Computed values

crystal & symmetry & system & measured & functional & result \\
\hline
GeHfO$_{8}$Zr$_{2}$ & Cm & - & - & AM05 & volume 13.4 Å³ per atom \\
CdCl$_{6}$Pt & R$\bar{3}$m & - & - & PBE+D3(BJ) & calculated band gap 1.67 eV \\
CdO$_{3}$Zn$_{2}$ & Imm2 & -0.75% biaxial strain in the (001) plane & - & PET-MAD-S 1.6 (machine-learned potential) & lowest optical phonon at the zone centre (negative if imaginary) 76.60 cm⁻¹ \\
Zn3TeO6 & R3 & - & Zn3TeO6 (C2/c): volume = 11.32 Å³/atom (293 K, diffraction) & SevenNet-l3i5 (machine-learned potential) & volume 11.3 Å³ per atom \\
ordered Mg$_{0.4}$Zn$_{0.6}$O & Imm2 & -1.5% biaxial strain in the (001) plane & - & GGA-PBEsol & longest distance from Mg to its first shell of neighbours 1.966 Å; strain normal to the (001) plane 2.285 % \\
Nb2O5 & I4/mmm & - & Nb2O5 (orthorhombic T-phase, Pbam): band gap = 3.42 eV (powder, UV-vis spectroscopy) & AM05 & calculated smallest direct gap 0.997 eV \\
ScN & F-43m & on the lattice of InN & unstrained ScN (Fm-3m): band gap = 0.9 eV & GGA-PBEsol & calculated band gap 2.32 eV \\
KLi6BiO6 & R-3m & +1.5% uniaxial strain along [1-100] & - & GGA-PBE & mean electron effective mass 0.50 electron masses \\